Calculated properties

Mn6Ag3O13 (space group C2/m) | PBE+U | magnetic moment: 0.9 μB per atom
NaNbS2 (space group P6_3/mmc), -3.6% isotropic strain within the (10-10) plane | PET-MAD-S 1.6 (machine-learned potential) | lowest optical phonon at the zone centre (negative if imaginary): 65.96 cm⁻¹
GeBi2STe3 (space group R3m) | rev-vdW-DF2 | density: 7.086 g/cm³ | mean distance to the nearest neighbour: 2.947 Å | lattice constant a: 4.265 Å | lattice constant c: 40.41 Å | mean distance from the Bi site to its 6 nearest neighbours: 3.092 Å
D022 NbPd3 (space group I4/mmm), -1.2% isotropic strain within the (100) plane | PBEsol | volume: 15 Å³ per atom; vs observed: unstrained NbPd3 (I4/mmm): volume 14.90 Å³/atom (diffraction)
monoclinic Fe3Se4 (space group C2/m), spins ferromagnetic | r²SCAN (remark: doubtful: it includes the strain energy of another functional's geometry) | formation energy: -0.2 eV per atom; vs observed: Fe3Se4 (C2/m): formation enthalpy -50.7 kcal/mol (298 K)
GeS, two-dimensional crystal | revPBE | electron effective mass: 0.32 electron masses
TaSn2Se6 (space group P-3m1), +2% isotropic strain within the (0001) plane | PBE+D3(BJ) | volume: 25 Å³ per atom
AgTiAl2 (space group P-6m2) | PBEsol | computed band gap: 0.0 eV
CsN2 (space group I4/mmm), using the CsO2 cell parameters | PBEsol | mean distance to the nearest neighbour: 1.775 Å | mean distance from the N site to its first shell of neighbours: 1.168 Å
B2 RhFe (space group Pm-3m) | SCAN | density of states within about 0.2 eV of the Fermi level: 0.779 states/eV per atom | mean Fermi velocity: 3.260 10⁵ m/s | spin polarisation near the Fermi level: -80.91 % | largest spin moment on one atom: 3.377 μB; vs observed: ordered moment 3.3 μB (CsCl type, for Fe, antiferromagnetic state, low temperature, near-equiatomic)
wurtzite GaN (space group P6_3mc) | LDA | volume: 12 Å³ per atom; vs observed: volume 11.52 Å³/atom (diffraction)
ordered W0.5Mo0.5S2, two-dimensional crystal | PBE | mean distance to the nearest neighbour: 2.414 Å | height between the outermost atoms: 3.135 Å | lattice constant a: 3.186 Å | lattice constant b: 5.518 Å | mean distance from the S site to its 3 nearest neighbours: 2.416 Å